Calculated properties

In the lab, NiSi2 (Fm-3m) shows a plasma energy of 4.6 eV. At the r2SCAN meta-GGA level, NiSi2 in Fm-3m shows a D(E) averaged from about 0.2 eV below to about 0.2 eV above EF of 0.272 states/eV per atom, a mean Fermi speed of 6.645 10⁵ m/s, a Drude ħω_p (rms average over x, y and z) of 5.335 eV and a mean ρ0 × λ over crystal directions of 13.88 10⁻¹⁶ Ω m².

At the SCAN+rVV10 level, NbVAu8 in Cmmm shows a D(E) averaged from about 0.2 eV below to about 0.2 eV above EF of 0.398 states/eV per atom, a spin polarisation near the Fermi level of -20.39 % and a highest spin moment of any atom of 1.601 Bohr magnetons.

According to r2SCAN+rVV10, TiCr5 in C2/m has a D(E) averaged from about 0.2 eV below to about 0.2 eV above EF of 0.622 states/eV per atom.

According to HSE03, tetragonal Br₄Pd in I4₁md has a D(E) averaged from about 0.2 eV below to about 0.2 eV above EF of 0.541 states/eV per atom.